First-principles data

We ran LDA on SnCdO₂ in P4/nmm, #129 and found that its conduction-band effective mass is 0.54 m0.
When In₆AsSb₅ in Cm, #8 is calculated with PET-MAD-S 1.6 (machine-learned potential), the Hill shear modulus is 21.11 GPa, the Young's modulus (Voigt–Reuss–Hill average) is 54.79 GPa, the Poisson's ratio νH in the Hill approximation is 0.297, the empirically predicted hardness HV is 3.188 GPa, the longitudinal wave velocity of the polycrystalline aggregate is 3.609 km s⁻¹ and the isotropic aggregate VS is 1.938 km s⁻¹.
When AlIn₂As₃ in P3m1, #156 is calculated with PBE (remark: doubtful), the C44 is 24.47 GPa, the Poisson's ratio νH in the Hill approximation is 0.285, the empirically predicted hardness HV is 3.745 GPa, the longitudinal wave velocity of the polycrystalline aggregate is 4.126 km s⁻¹, the isotropic aggregate VS is 2.261 km s⁻¹ and the θD from elastic constants is 248.8 K.
When ZrS₂ in Fm3̄m, #225 is calculated with MACE-MPA-0 (machine-learned potential), the formation energy from the elements is -1.28 eV/atom. When ZrS2 (P-3m1) is measured, the formation enthalpy is -576.9 kJ/mol (at 298 K).
We ran PBEsol on GaScMgO₄ in R3m, #160 ((0001) in-plane biaxial strain of +1.5%) and found that its calculated electronic band gap is 3.13 eV.
When Ca₃Zn₆As₃BiP₂ in P31m, #157 (-1.6% uniaxial deformation along [112̄0]) is calculated with PBE, the length of lattice vector a is 7.290 Å, the unit-cell edge length c is 7.111 Å, the calculated density is 5.169 g/cc, the nearest-neighbor distance averaged over all atoms is 2.585 Å, the shortest bond length from Zn to its first coordination sphere is 2.422 Å and the longest center-to-vertex distance in the Zn coordination polyhedron is 2.936 Å.
When ordered W₀.₅Mo₀.₅O₃ in Cmm2, #35 is calculated with PBEsol, the formation energy from the elements is -2.10 eV/atom.
We ran PBEsol on ordered Ga₀.₅Al₁.₅O₃ in Cm, #8 and found that its conduction-band effective mass is 0.34 m0.
When AuLiSb in P4/nmm, #129 (-3% biaxial (100) strain at constant perpendicular cell length) is calculated with MACE-MPA-0 (machine-learned potential), the elastic strain energy is 12.76 meV/atom and the direction-averaged in-plane stress σip (positive for tension) is -3.273 GPa.
When NbTiZrN₃ in Imm2, #44 (-1.5% uniaxial deformation along [100]) is calculated with PBE, the electronic density of states near the Fermi level (within about 0.2 eV) is 0.409 states/eV per atom, the elastic strain energy is 2.994 meV/atom and the σ (uniaxial, tension positive) is -5.827 GPa.
When HgSO₄ in F4̄3m, #216 is calculated with LDA (remark: without LO-TO splitting), the highest optical phonon frequency at Γ is 1147 cm-1.
We ran PBE on BiSbO₂Te₂ in Cmmm, #65 (pressure: 4.5 GPa) and found that its longest center-to-vertex distance in the O coordination polyhedron is 2.269 Å and its dilatation ΔV/V is -6.003 %.